Computed values

crystal	symmetry	functional	largest on-site spin moment [μ_B]	observed
H2MnO2	C2/m	rev-vdW-DF2	4.467	H2MnO2 (P-3m1): ordered moment = 4.95 μB (powder, for Mn, low-temperature magnetic structure determination)
Ca2CoZnO2S2	P3m1	optB88-vdW	2.400	-